First-principles data

| Formula | Space group | Case | Method | Remark | Result | measured |
|---|---|---|---|---|---|---|
| CaAl2Ge2 | P-3m1 | - | PBEsol | - | mass density 3.757 g/cm^3; ⟨dNN⟩ 2.629 Å; cell parameter a 4.164 Å; c-axis lattice parameter 7.042 Å; mean distance between the calcium site and the 6 closest atoms 3.010 Å | a = 4.175, c = 7.173 Å (powder, X-ray diffraction) |
| MgZn5O6 | P3m1 | (0001)-plane biaxial strain: +1% | PET-OMat-S+D3(BJ) (machine-learned potential) | - | total energy per atom referenced to zero strain 1.486 meV/atom; average in-plane stress (σxx + σyy)/2 (tensile > 0) 1.952 GPa | - |
| Cd5S3Se2 | R3m | (11-20)-plane biaxial strain: -1.5% | Stillinger-Weber (force field) | - | mean atomic volume 25.4 Å^3/atom | - |
| AuCu3-type ThSn3 | - | (001) plane strained biaxially by -3%, remaining dimensions unchanged | r²SCAN | - | ⟨dNN⟩ 3.253 Å; minimum distance from Th to its nearest neighbors 3.253 Å; maximum first-shell Th–neighbour separation r_max 3.304 Å | - |
| Si3C2Ge | P3m1 | - | MS2 | doubtful: the average over energy may be far from the value at the Fermi level itself, and can even change the other way | density of states within about 0.4 eV of the Fermi energy 0.211 states/eV per atom | - |
| NaMgAlO3 | C2/c | - | r²SCAN | - | mean atomic volume 11.3 Å^3/atom | - |
| AuCu5Sn6 | P-3m1 | external pressure of 2 GPa | r²SCAN | - | density of states within about 0.4 eV of the Fermi energy 0.299 states/eV per atom | - |
| Pb5SSe4 | I4/mmm | -1.5% biaxial strain in the (110) plane | PBE | - | total energy per atom referenced to zero strain 5.732 meV/atom; average in-plane stress (σxx + σyy)/2 (tensile > 0) -2.141 GPa | - |